DFT results

TiSrN₂ (P4/nmm, tetragonal) by r²SCAN + spin-orbit coupling → r²SCAN bandgap including SOC 1.16 eV [measured: band gap = 1.63 eV (polycrystal, optical absorption edge)]
SnLi₂N₂ (P3̄m1, trigonal) by r²SCAN + spin-orbit coupling → r²SCAN bandgap including SOC 2.55 eV
SnNaP (P6₃mc, hexagonal) by r²SCAN + spin-orbit coupling → r²SCAN bandgap including SOC 0.84 eV [measured: band gap = 0.95 eV (powder, diffuse reflectance)]
Nb₄Ag₂O₁₁ (R3̄c, rhombohedral) by r²SCAN + spin-orbit coupling → r²SCAN bandgap including SOC 2.46 eV [measured: Nb4Ag2O11 (R3c): band gap = 3.1 eV]
HfKFrO₃ (Cmcm, orthorhombic) by r²SCAN + spin-orbit coupling → r²SCAN bandgap including SOC 3.90 eV
ZnSr₂AsP (Cmc2₁, orthorhombic) by r²SCAN + spin-orbit coupling → r²SCAN bandgap including SOC 0.93 eV
CuPt-ordered InAs₀.₅P₀.₅ (R3m, rhombohedral) by r²SCAN + spin-orbit coupling → r²SCAN bandgap including SOC 0.46 eV
C₁₆H₁₄N₆O (P1̄, triclinic) by r²SCAN + spin-orbit coupling → r²SCAN bandgap including SOC 3.98 eV
RhRbH₄ (P1̄, triclinic) by r²SCAN + spin-orbit coupling → r²SCAN bandgap including SOC 1.30 eV
MgAg₂CaF₆ (P2₁/c, monoclinic) by r²SCAN + spin-orbit coupling → r²SCAN bandgap including SOC 2.68 eV
TlYMgBr6 (P-31c) by r²SCAN + spin-orbit coupling → r²SCAN bandgap including SOC 3.80 eV
C9H12N2O2S (P21) by r²SCAN + spin-orbit coupling → r²SCAN bandgap including SOC 4.41 eV